Computed values

At the PBE+D3(BJ) level, Ag1 Al2 Cu1 Se4 (#82) shows a calculated band gap Eg of 0.98 eV.
At the r²SCAN level, AgInOTe (P3m1) shows a calculated band gap Eg of 0.00 eV.
At the PBEsol level, spinel ZnGa₂O₄ shows a calculated band gap Eg of 2.23 eV.
According to PBE, Ni1 Ru3 (#187) (+2% biaxial strain parallel to (0001)) has a calculated band gap Eg of 0.00 eV.
At the HSE06 level, hexagonal K₃Bi (#194) (in the unit cell of K₃Sb) shows a calculated band gap Eg of 0.64 eV.
According to PBE, ScIn3N4 (P3m1) (+1.6% biaxial strain in the (0001) plane) has a calculated band gap Eg of 0.49 eV.
At the PBE0@PBE level, orthorhombic MgGeN2 (Pna21) shows a calculated band gap Eg of 4.77 eV. Experiment gives MgGeN2 (Pna21) a band gap of 4.28 eV (film, optical transmittance).
According to PBE+D3(BJ), Ag1 Na1 O4 (#10) has a calculated band gap Eg of 0.00 eV.
At the PBEsol+D3(BJ) level, MgCdZn2Te4 (Cm) shows a calculated band gap Eg of 1.18 eV.
At the r²SCAN level, Fe1 Ru1 (#166) (remark: not the ground state) shows a calculated band gap Eg of 0.00 eV.
At the r²SCAN level, Ba1 Mg1 O7 Se2 (#40) shows a calculated band gap Eg of 1.02 eV.
At the HSE06@PBE level, defect chalcopyrite CdGa2S4 (I-4) shows a calculated band gap Eg of 2.99 eV. Measurements on CdGa2S4 (I-4) find a band gap of 3.44 eV.
At the PBEsol level, Cd2 Cu1 Mn1 (#123) (+2.4% biaxial strain parallel to (001)) shows a calculated band gap Eg of 0.00 eV.
At the PW91 level, Ba1 Ca1 O6 Ti2 (#6) (at 4 GPa) shows a calculated band gap Eg of 2.07 eV.
At the GW (G0W0@PBE) level, 2H-SiC (uniaxial strain ∥ [0001]: -1%) shows a calculated band gap Eg of 3.15 eV. When unstrained SiC (2H, P63mc) is measured, the band gap is 3.2 eV.
At the PBE level, L10 AgAu (P4/mmm) (-1% uniaxial strain along [100]) shows a calculated band gap Eg of 0.00 eV.